At the GGA-PBEsol level, NiTi$_{2}$ [Fm-3m] shows a bulk modulus of 129 GPa.
According to PET-OMat-S (machine-learned potential), Cr$_{3}$CoAs$_{4}$ [P2/m] has a bulk modulus of 95 GPa.
At the GGA-PBE level, Co [Fm-3m] shows a bulk modulus of 211 GPa. In experiments on it, the bulk modulus is 187 GPa (fcc).
According to GGA-PBE, ZnSc2O4 [Fd-3m] has a bulk modulus of 148 GPa.
At the PET-OMAD-S (machine-learned potential) level, WSe3 [Pm-3m] shows a bulk modulus of 85 GPa.
According to GGA-PBE, CsCl-type LiAg [Pm-3m] has a bulk modulus of 42 GPa.
According to PET-OMAD-S (machine-learned potential), Y$_{4}$Pd$_{4}$InBi [P4/m] has a bulk modulus of 86 GPa.
At the SevenNet-0 (machine-learned potential) level, PtNiAl3 [P3m1] shows a bulk modulus of 137 GPa.
At the GGA-PBE level, cubic Mg$_{2}$Sn shows a bulk modulus of 40 GPa. In experiments on it, the bulk modulus is 41.3 GPa (single crystal, from measured single-crystal elastic constants).
At the PET-OMat-S (machine-learned potential) level, ZrSiC2 [P3m1] shows a bulk modulus of 155 GPa.
According to MACE-MPA-0 (machine-learned potential), ordered InAl$_{0.5}$Ga$_{0.5}$Se$_{3}$ [P1] has a bulk modulus of 23 GPa.
According to EAM (force field), CuCoNi [I4mm] has a bulk modulus of 157 GPa.
According to EAM (force field), L12 Pt$_{3}$Ag [Pm-3m] has a bulk modulus of 258 GPa.
According to LDA, BaCrO$_{3}$ [Pm-3m] (fixed BaMoO$_{3}$ cell) has a bulk modulus of 120 GPa.
At the r²SCAN level, Mg7ZnSe8 [Cmmm] shows a bulk modulus of 68 GPa.
At the PET-OMat-S (machine-learned potential) level, ordered WGe$_{0.5}$Si$_{1.5}$ [P2/m] shows a bulk modulus of 201 GPa.
According to Stillinger-Weber (force field), wurtzite HgTe has a bulk modulus of 42 GPa. In experiments on HgTe (F-43m), the bulk modulus is 47.59 GPa.
At the GGA-PBEsol level, Zn2SSe [P4/mmm] shows a bulk modulus of 90 GPa.
According to SevenNet-0 (machine-learned potential), MnCoNi$_{4}$Al$_{4}$ [P4mm] has a bulk modulus of 143 GPa.
At the PET-MAD-S 1.6+D3(BJ) (machine-learned potential) level, K4Ag2AsBi [Amm2] shows a bulk modulus of 21 GPa.
According to MEAM (force field), MnFe$_{2}$ [Cmme] has a bulk modulus of 161 GPa.
According to GGA-PBEsol, ordered Sn$_{0.2}$Si$_{0.8}$C [I-4] has a bulk modulus of 203 GPa.
At the MACE-MPA-0 (machine-learned potential) level, AlInGa2O6 [R3] shows a bulk modulus of 184 GPa.
At the GFN1-xTB (tight binding) level, ordered Al$_{0.5}$Ga$_{0.5}$As [Pmn2$_{1}$] shows a bulk modulus of 61 GPa.
According to SevenNet-l3i5 (machine-learned potential), ScInSi$_{2}$O$_{7}$ [C2] has a bulk modulus of 153 GPa.
At the PET-MAD-S 1.6 (machine-learned potential) level, Li$_{6}$SnWS$_{8}$ [P-42m] shows a bulk modulus of 10 GPa.
At the PET-OMat-S (machine-learned potential) level, GeVN$_{2}$ [R-3m] shows a bulk modulus of 119 GPa.
At the PET-OMat-S (machine-learned potential) level, ordered Hf$_{0.5}$Ti$_{0.5}$WSi$_{2}$ [Pm] shows a bulk modulus of 179 GPa.
At the PBE+D3(BJ) level, MgBr$_{2}$ [R-3m] (fixed MgCl$_{2}$ cell) shows a bulk modulus of 56 GPa.
According to PET-MAD-S 1.6 (machine-learned potential), anti-NiAs-type NbN has a bulk modulus of 238 GPa. In experiments on NbN (hexagonal epsilon-NbN, P63/mmc), the bulk modulus is 360 GPa (powder, synchrotron XRD in diamond-anvil cell).
According to EAM (force field), Pd2AuAg [C2/m] has a bulk modulus of 163 GPa.
According to PBE+D3, LiBaCl$_{3}$ [Pm-3m] has a bulk modulus of 34 GPa.